NbSn2 (space group I4/mmm), (100) surface, 7.3 Å film by HSE06 hybrid DFT → theoretical electronic band gap 0.00 eV [lab value: bulk NbSn2 (Fddd): band gap = 0 eV (a metal, no gap)]
Cu3Ni3Ti2 (space group R32, no. 155) by HSE06 hybrid DFT → theoretical electronic band gap 0.00 eV
Sn4PtS3Se7 (space group Cm), sheet, 2 layers by HISS → theoretical electronic band gap 1.69 eV
ordered ZnCuSn1.5Si0.5P4 (space group C2, no. 5) by WC → theoretical electronic band gap 0.00 eV
L12 Ir3Ti, (311) surface, 4.6 Å film by GGA-PBEsol → theoretical electronic band gap 0.00 eV
D03 WTa3 by HSE12 → theoretical electronic band gap 0.00 eV
ordered Mg0.5Cd0.5TiN2 (space group Pc, no. 7) by HSE06 hybrid DFT → theoretical electronic band gap 3.40 eV
InSc3Si4O14 (space group R-3m, no. 166) by HSE06 hybrid DFT → theoretical electronic band gap 4.83 eV
Co7Pt6 (space group R-3m) by PBEsol+SOC → theoretical electronic band gap 0.00 eV
TaCu2LiS4 (space group P-42m, no. 111) by HSE06 hybrid DFT → theoretical electronic band gap 2.92 eV
niobium triselenide (space group P2_1/m, no. 11) by r²SCAN+D3(BJ) → theoretical electronic band gap 0.00 eV
ZnLiRbS2 (space group I-4m2, no. 119) by LMBJ → theoretical electronic band gap 4.14 eV